Simulation summary

r²SCAN+rVV10 run on Ca₂AuSb in P4/mmm finished: Au 5d orbital occupancy per atom = 9.9, occupied Au 5d band center relative to the Fermi level = -4.44 eV, Sb 5s orbital occupancy per atom = 1.8, occupied Sb 5s band center relative to the Fermi level = -9.36 eV, Sb 5p orbital occupancy per atom = 4.6, occupied Sb 5p band center relative to the Fermi level = -2.39 eV
r2SCAN meta-GGA run on CaMg₂Zn in P4/nmm finished: electric field gradient Vzz at Ca = 1.07 ×10²¹ V/m², η of the EFG at Ca = 0.00, unsigned quadrupole coupling constant (QCC) of Ca = 1.05 MHz, highest-frequency Ca NQR line = 0.225 MHz, electric field gradient Vzz at Zn = -3.69 ×10²¹ V/m², η of the EFG at Zn = 0.00
r²SCAN+rVV10 run on RuW₂Te₄ in P1 finished: mean Bader atomic volume of ruthenium = 16.0 Å^3, mean Bader atomic volume of tungsten = 15.5 Å^3, mean Bader atomic volume of tellurium = 32.5 Å^3
r2SCAN meta-GGA run on CaAgVO₄ in Pnma finished: electric field gradient Vzz at Ag = -10.5 ×10²¹ V/m², η of the EFG at Ag = 0.41, electric field gradient Vzz at Ca = -1.38 ×10²¹ V/m², η of the EFG at Ca = 0.75, unsigned quadrupole coupling constant (QCC) of Ca = 1.36 MHz, highest-frequency Ca NQR line = 0.273 MHz
r²SCAN+SOC run on Rb₃Ac(BO₃)₂ in P3̄m1 finished: valence-band spin splitting = 0.00 meV, spin-splitting coefficient αVB = 0.00 eV Å, conduction-band spin splitting = 0.00 meV, conduction-band spin-splitting coefficient α = 0.00 eV Å
r2SCAN meta-GGA run on Mg4IrGe in C2/c finished: mean Bader atomic volume of magnesium = 8.1 Å^3, mean Bader atomic volume of iridium = 41.5 Å^3, mean Bader atomic volume of germanium = 49.7 Å^3
r²SCAN shifted to the HSE06 gap run on Cu₃TaS₄ in Pmn2₁ finished: long-wavelength limit of the optical refractive index n∞ = 3.09, electronic part of the relative permittivity (εel) = 9.54, refractive index at a wavelength of 589 nm = 3.97, birefringence Δn at long wavelengths = 0.093, birefringence (λ = 589 nm) = 0.160, direct absorption edge (α = 1 μm⁻¹) = 2.12 eV; vs measured: Cu3TaS4 (P-43m): refractive index = 2.19 (film, at 852 nm, optical interference fringes)
r²SCAN+rVV10 run on Rb3Ce2TmS6 in C2/m finished: minimum thulium–sulfur bond distance d_min = 2.74 Å, minimum cerium–sulfur bond distance d_min = 2.87 Å, minimum rubidium–sulfur bond distance d_min = 3.30 Å
r²SCAN+rVV10 run on Hf₂TaSe₆ in C2/m finished: average Hf Bader charge = 2.03 e, average Ta Bader charge = 1.82 e, average Se Bader charge = -0.98 e
r2SCAN meta-GGA run on Re₄Si₇ in Cm finished: DOS(EF) = 0.017 per eV per atom
r2SCAN meta-GGA run on Ca₃Ni₂Ga₉ in Immm finished: mean Bader atomic volume of calcium = 13.3 Å^3, mean Bader atomic volume of nickel = 15.8 Å^3, mean Bader atomic volume of gallium = 19.5 Å^3
HSE06 hybrid DFT run on Li₅ThP₃ in Cmcm finished: calculated energy band gap = 0.64 eV
r²SCAN+U run on K₃PuI₆ in P2₁/c finished: Pu local moment = 4.93 μB
r²SCAN+rVV10 run on Rb4SrBr6 in R-3c finished: calculated direct band gap = 4.87 eV
r2SCAN meta-GGA run on Ta₂BS in P6₃/mmc finished: electric field gradient Vzz at Ta = 4.32 ×10²¹ V/m², η of the EFG at Ta = 0.00, unsigned quadrupole coupling constant (QCC) of Ta = 331 MHz, highest-frequency Ta NQR line = 70.9 MHz, electric field gradient Vzz at B = 0.28 ×10²¹ V/m², η of the EFG at B = 0.00
r2SCAN meta-GGA run on Sc₂IrPtAl₄ in Amm2 (remark: metallic, and in good metals electrons carry most of the heat) finished: bulk modulus divided by modulus of rigidity = 2.09, vl = 5.35 km/s, transverse wave speed cT = 2.89 km/s, mean sound speed = 3.22 km/s, θ_Debye = 371 K, lower limit of lattice thermal conductivity = 0.93 W/(m·K)